* TiMo₂Si₃Ge₃ (#5), uniaxially strained by -1.2% along [010]: PBEsol volume per atom 14 Å3/atom
* Nb₂O₅ (#51), -1% equibiaxial strain in (001): PBEsol volume per atom 12 Å3/atom [expt.: unstrained Nb2O5 (C2/c): volume = 11.91 Å³/atom (diffraction)]
* LiZr₂Mo (#123): PBEsol (remark: doubtful: it relaxed to a cell whose proportions differ from the given one's by over 8%) volume per atom 19 Å3/atom
* Cr₈Co (#139), +4.5% equibiaxial strain in (001): PBEsol volume per atom 12 Å3/atom
* Ag₂Co₂TeO₆ (#12): MACE-MPA-0 (machine-learned potential) volume per atom 15 Å3/atom
* Sc6Bi2SbTe3 (C2/m), -4.5% biaxial strain in the (001) plane: r2SCAN+SOC volume per atom 25 Å3/atom
* Co₃Pd (#59): PBEsol volume per atom 12 Å3/atom
* Mn₃Co₂Ni₇ (#47): PET-OMat-S (machine-learned potential) volume per atom 11 Å3/atom